Simulation summary

Ba8Hf3Ta4O24 (Cmmm) by r²SCAN -> E<sub>form</sub> -3.42 eV/atom
CsIr4Al3Sb (P4/nmm) by r2SCAN+rVV10 (remark: metallic, and in good metals electrons carry most of the heat) -> average sound velocity v<sub>m</sub> 1.66 km s⁻¹, maximum sound velocity over all directions 4.87 km s⁻¹, minimum sound velocity over all directions 1.12 km s⁻¹, characteristic acoustic impedance of the polycrystalline material 34.1 MRayl, Cahill minimum thermal conductivity κ<sub>min</sub> at 300 K 0.52 W/m·K
KW2O4F5 (P2/c) by HSE06+D3 -> total magnetic moment per atom 0.00 μB/atom
RaBa3SrO(O2)4 (I4mm) by r²SCAN -> E<sub>form</sub> -2.16 eV/atom
Li2Ni2Al3 (I4/mmm) by r²SCAN -> crystal density 3.71 g/cm³, signed distance to the hull of all other phases (positive above) 32 meV/atom, E<sub>coh</sub> 3.76 eV/atom, total DOS at the Fermi energy 0.30 per eV per atom
intermetallic PdCu<sub>2</sub>Be<sub>6</sub> (R-3m) by r2SCAN+rVV10 -> total magnetic moment per atom 0.00 μB/atom
Cu<sub>6</sub>Hg<sub>3</sub>As<sub>4</sub>S<sub>12</sub> (R3) by HSE -> E<sub>form</sub> -0.28 eV/atom
orthorhombic perovskite HoGaO<sub>3</sub> by r²SCAN (remark: 4f moments left out) -> total magnetic moment per atom 0.00 μB/atom
PtAs<sub>2</sub> (platinum arsenide) (Pbca) by r2SCAN+rVV10 -> bulk elastic modulus 153 GPa; vs observed: PtAs2 (cubic pyrite, Pa-3): bulk modulus = 224 GPa (powder, synchrotron X-ray diffraction in diamond anvil cell)
ZrTi<sub>2</sub>GeSi<sub>5</sub> (Cmcm) by r²SCAN -> shear modulus 103 GPa, elastic modulus 245 GPa
Bi<sub>4</sub>AuMo<sub>2</sub>ReO<sub>16</sub> (P2) by r²SCAN -> total magnetic moment per atom 0.00 μB/atom
RaAg<sub>2</sub>SiSe<sub>4</sub> (I222) by r2SCAN+rVV10 -> total magnetic moment per atom 0.00 μB/atom
Mg2CdS3 (Cmc21) by r2SCAN+rVV10 -> total magnetic moment per atom 0.00 μB/atom
intermetallic WOs<sub>2</sub>Ir (P2/m) by r²SCAN -> bulk elastic modulus 390 GPa
Sr<sub>3</sub>Y<sub>8</sub>CuF<sub>32</sub> (strontium yttrium copper fluoride) (Pm) by r2SCAN0 (remark: the magnetic order is undecided) -> total magnetic moment per atom 0.02 μB/atom
intermetallic Ti<sub>3</sub>Ta<sub>22</sub>Hg<sub>5</sub> (P4) by r²SCAN -> atomic volume 18.4 Å³ per atom
CoMn<sub>3</sub>MoN<sub>5</sub> (cobalt manganese molybdenum nitride) (Pnma) by r²SCAN -> E<sub>form</sub> -0.47 eV/atom
LiNi<sub>16</sub>Si<sub>24</sub>Te<sub>8</sub> (R-3m) by r²SCAN -> crystal density 5.54 g/cm³, signed distance to the hull of all other phases (positive above) 74 meV/atom, E<sub>coh</sub> 4.52 eV/atom, total DOS at the Fermi energy 0.42 per eV per atom
Ga4Se3S (P63mc) by HSE -> calculated direct gap E<sub>g</sub>^dir 1.99 eV
Hg2ZnS3 (Cmc21) by r²SCAN -> crystal density 6.59 g/cm³, signed distance to the hull of all other phases (positive above) 27 meV/atom, E<sub>coh</sub> 2.34 eV/atom
Sc<sub>3</sub>BiN (scandium bismuth nitride) (Cmcm) by a learned potential, on slabs that it relaxed and DFT didn't -> ⟨γ⟩_Wulff (MLIP-relaxed slabs, not DFT-relaxed) 1.09 J m-2, area fraction of the dominant facet family in the Wulff shape (MLIP-relaxed slabs, no DFT relaxation) 44 %, equilibrium morphology flatness from MLFF-optimised slabs without DFT re-optimisation 1.75, equilibrium morphology elongation (slabs optimised with an ML potential, not with DFT) 1.01, equilibrium morphology sphericity (slabs optimised by ML potential, not by DFT) 0.86
Ca<sub>4</sub>GeSe<sub>5</sub> (P2<sub>1</sub>/m) by r2SCAN+rVV10 -> calculated bandgap energy 1.07 eV
Si<sub>3</sub>AsN<sub>3</sub> (P6<sub>3</sub>mc), (10-10) slab by r²SCAN -> semilocal ionization energy 5.83 eV, χ (semilocal DFT) 3.51 eV
TiPt2Zn (I4/mmm), (112) surface by r²SCAN -> vacuum work function 4.52 eV
Sn2NbVB4O6N4 (P312) by r²SCAN -> total magnetic moment per atom 0.00 μB/atom
GdLu<sub>2</sub>H<sub>3</sub>O<sub>3</sub> (P-6) by HSE -> calculated direct gap E<sub>g</sub>^dir 4.62 eV, calculated E<sub>g</sub>^SOC 4.55 eV, crystal density 10.04 g/cm³, signed distance to the hull of all other phases (positive above) 16 meV/atom
Li<sub>3</sub>Ga<sub>2</sub>N<sub>3</sub> (lithium gallium nitride) (R-3m) by HSE -> calculated direct gap E<sub>g</sub>^dir 2.76 eV, calculated E<sub>g</sub>^SOC 2.75 eV, crystal density 4.40 g/cm³, signed distance to the hull of all other phases (positive above) 94 meV/atom
Ge<sub>2</sub>SiN<sub>4</sub> (Imma) by r²SCAN -> E<sub>form</sub> -0.40 eV/atom
Cu2WMoO8 (P1) by r²SCAN -> bulk elastic modulus 111 GPa
CdBe<sub>3</sub>Se<sub>4</sub> (cadmium beryllium selenide) (P2<sub>1</sub>) by HSE -> calculated direct gap E<sub>g</sub>^dir 3.73 eV
Ta<sub>2</sub>SiB<sub>2</sub> (Pmmn), (001) slab, slab: large by r²SCAN -> *CO adsorption energy ΔE from r2SCAN -0.73 eV
SrCaI<sub>4</sub> (strontium calcium iodide) (P2<sub>1</sub>2<sub>1</sub>2<sub>1</sub>) by r2SCAN+rVV10 -> E<sub>form</sub> -1.86 eV/atom